DFT results

Compound & Space group & System & Method & Remark & Result & measured \\
\hline
In2Ge2O7 & Fd-3m & - & HSE & - & computed band-gap energy 3.09 eV & In2Ge2O7 (C2/m): band gap = 4.43 eV \\
cubic CaZrF$_6$ & Fm$\bar{3}$m & - & HSEsol & - & formation energy from the elements -4.04 eV/atom & - \\
Ca$_2$Al$_2$O$_5$ & Ima2 & - & r2SCAN, from the elastic constants & - & polycrystalline longitudinal sound velocity 8.77 km s⁻¹; v$_t$ (polycrystal) 4.94 km s⁻¹; Θ$_D$ (elastic) 726 K & - \\
FeAl$_3$(111) slab & P4$_2$/mnm & spin-paired calculation & r²SCAN & may be polar & γ$_{surf}$ 1.85 J/m² & - \\
Cu$_2$ZnSiSe$_3$S & P1 & - & HSE & - & computed band-gap energy 2.19 eV & - \\
Ba2MnTeO6 & Fm-3m & - & r2SCAN+U & - & volumetric mass density 6.59 g/cm³; energy relative to competing phases -52 meV/atom & - \\
NbPt$_2$ & Immm & - & r²SCAN & - & volumetric mass density 16.90 g/cm³; energy relative to competing phases -46 meV/atom; cohesive energy of the solid 6.70 eV/atom; density of states at the Fermi level 0.53 per eV per atom & - \\
Hf$_4$SiN$_2$ & Cmcm & - & r²SCAN & - & net magnetization 0.00 μ_B/atom & - \\
Ce$_3$Pt$_3$Sb$_4$ & I$\bar{4}$3d & - & r²SCAN & - & computed band-gap energy 0.35 eV & band gap = 0.08 eV \\
Zr$_2$GeSi$_3$ & Pmmn & - & r²SCAN & - & r2SCAN square-wire resistivity ρ (w = 8 nm, T = 300 K, any SOC correction included) 35.1 micro-ohm cm; Drude relaxation time at 300 K (r2SCAN, with any spin-orbit correction) 19.3 fs; phonon-limited resistivity at 77 K from the Ziman formula (r2SCAN, including any spin-orbit correction) 1.69 micro-ohm cm; r²SCAN intraband plasma frequency with spin-orbit coupling correction, if any 3.67 eV; temperature coefficient of the phonon-limited resistivity at 300 K (r2SCAN, with any spin-orbit correction) 0.402 % per K; resistivity anisotropy ρ$_{max}$/ρ$_{min}$ 3.12 & - \\
TaRhSi & Pnma & - & phonons alone in r2SCAN, at 300 K & - & electron MFP at 300 K from r²SCAN 10.3 nm & - \\
Cr4GaAlC2 & P-6m2 & - & r²SCAN & - & proportion of the positive part of the thermal expansion coefficient α at 300 K cancelled by phonons with Grüneisen parameter γ < 0, from the r2SCAN functional 0.00 %; orientationally averaged coefficient of linear thermal expansion α$_L$ at 300 K from fully quasiharmonic r²SCAN calculations 10.7 ppm/°C & - \\
CaCuInTe$_3$ & Cm & - & DD-r2SCANH with spin-orbit coupling & - & DD-r2SCANH minimum direct gap minus fundamental gap 0.00 eV & - \\
Co$_{24}$Pt$_5$ & I$\bar{4}$3m & - & GGA-PBEsol & - & volume 11.3 Å³/atom & - \\
Ca3SbN & Pm-3m & - & r²SCAN & - & lattice thermal conductivity κ$_a$ at 300 K from r2SCAN BTE calculations 6.62 W/(m K); κ$_{ph}$(300 K) parallel to b from the Peierls–Boltzmann equation at the r²SCAN level 6.62 W/(m K); c-axis lattice thermal conductivity at 300 K from the Boltzmann transport equation with r2SCAN 6.62 W/(m K); κ-weighted median phonon MFP (r2SCAN, BTE, 300 K) 12.4 nm; κ$_L$ (avg., isotopically pure, 300 K, r2SCAN-BTE) 6.72 W/(m K); four-phonon scattering rate of heat-carrying phonons normalized to their total rate at 300 K (Boltzmann equation, r2SCAN functional) 12.1 % & - \\
HgCdO$_2$ & C2/m & - & r²SCAN & - & volume 16.0 Å³/atom & volume = 15.04 Å³/atom (diffraction) \\
CaIrIn$_4$ & Pmma & - & r²SCAN & - & bulk modulus K 73 GPa & - \\
Bi$_{12}$WO$_{20}$ & I23 & - & r²SCAN & - & photon-energy span of the hyperbolic band 0.00 eV; CIELAB chroma C*$_{ab}$ 9; L* value 41; a* (+ red, − green) -4; CIE 1976 colour parameter b* -8; minimum plasma frequency over polarization directions 1.54 eV & - \\
hexagonal GaTe & - & - & HSE06 with spin-orbit coupling & - & DOS effective mass of electrons in the n region 0.59 m0; computed minimum direct gap minus fundamental gap 0.62 eV & - \\
fluorite-type RaF$_2$(331) slab & - & - & r²SCAN & - & γ$_{surf}$ 0.41 J/m² & - \\
PdAuO$_2$ & C2/m & - & r²SCAN & - & formation energy from the elements -0.32 eV/atom & - \\
C$_6$H$_2$F$_4$ & P2$_1$/c & - & r2SCAN+D4 & - & formation energy from the elements -0.65 eV/atom & - \\
Hf$_2$Al$_3$C$_4$ & P6$_3$/mmc & - & r²SCAN & - & bulk modulus K 207 GPa & - \\
rucklidgeite (PbBi$_2$Te$_4$) & - & - & r2SCAN+rVV10 & - & net magnetization 0.00 μ_B/atom & - \\
hcp Zr & - & - & isotropic Eliashberg theory in r2SCAN & - & T$_c$ obtained from the isotropic Eliashberg equations with the r²SCAN functional 1.4 K & superconducting temperature = 0.546 K (natural isotopic composition) \\
Pb$_5$V$_3$O$_{12}$ & P6$_3$/m & - & HSE & - & computed smallest valence-to-conduction band separation at the same k-point 1.34 eV & - \\
Hg$_3$SeS$_2$ & Fdd2 & - & Boltzmann equation in r2SCAN+rVV10 & - & mean relative phonon linewidth at 300 K (BTE, r2SCAN) 21.05 % & - \\
Ag$_2$ZrTeO$_6$ & R$\bar{3}$ & element: Zr & r2SCAN, harmonic & - & 1D u$_{rms}$(Zr) at 298 K (r2SCAN) 0.059 angstrom & - \\
SrAg$_3$F$_6$ & P2$_1$/c & - & r²SCAN & the magnetic order is undecided & net magnetization 0.00 μ_B/atom & - \\
HgTeO$_3$(10$\bar{1}$) slab & P$\bar{1}$ & - & r²SCAN & - & ionization energy 6.43 eV & - \\
BaSn$_3$O$_4$ & P$\bar{6}$2c & - & r2SCANh & - & computed band-gap energy 2.71 eV & - \\
Cd3Nb6O11 & P-3m1 & - & r2SCAN+rVV10 & - & formation energy from the elements -2.20 eV/atom & - \\